## WMo3S8 (Imm2)
r²SCAN+rVV10 results
remark: doubtful
effective mass of electrons: 0.56 m_0

## A15 V₃Ge, -4.5% biaxial strain in the (001) plane
PET-OMat-S (machine-learned potential) results
volume: 13 A^3/atom
measured: unstrained V3Ge (Pm-3n): volume = 13.69 Å³/atom (diffraction)

## MoSeTe (P3̄m1, No. 164)
DFT-LDA results
min. optical phonon freq. at Γ (imag. as negative): 28.47 cm⁻¹

## ordered In₀.₇₅Al₀.₂₅N (P3m1, No. 156)
B3LYP results
calculated bandgap: 1.8 eV

## TaGaSr₂O₆ (I4/m, No. 87), +1% biaxial strain in the (001) plane
PET-OMat-S+D3(BJ) (machine-learned potential) results
strain energy Es: 1.905 meV atom⁻¹
half-trace of the in-plane stress tensor (compression negative): 2.411 GPa

## MoP (P-6m2)
DFT (PBE) results
volume: 15 A^3/atom
measured: volume = 14.35 Å³/atom (diffraction)

## Sn₂AlCuO₆ (R3, No. 146)
MACE-MPA-0 (machine-learned potential) results
incompressibility: 166 GPa

## GaZn₂CuS₄ (I4̄2m, No. 121), -1% uniaxial strain along [001]
PBE+D3(BJ) results
hole effective mass (harmonic mean over directions): 0.439 m_0

## beta-MnO₂
DFT (PBEsol) results
remark: not the ground state
volume: 9 A^3/atom
measured: volume = 9.30 Å³/atom (diffraction)

## TiSi3O8 (Immm)
DFT (PBEsol) results
remark: doubtful: it includes the strain energy of another functional's geometry
ΔEf: -2.8 eV per atom

## AlGa₂NAs₂ (I4̄m2, No. 119)
DFT (PBE) results
ΔEf: -0.2 eV per atom

## L10 ZnPt
DFT (PBE) results
density of states within about 0.2 eV of the Fermi energy: 0.228 states/eV per atom
arithmetic mean of the Voigt and Reuss shear moduli: 64.17 GPa
isotropic Young's modulus in the Voigt–Reuss–Hill (VRH) scheme: 171.6 GPa
elastic tensor component C11: 291.0 GPa
elastic tensor component C12: 96.90 GPa
elastic tensor component C13: 149.3 GPa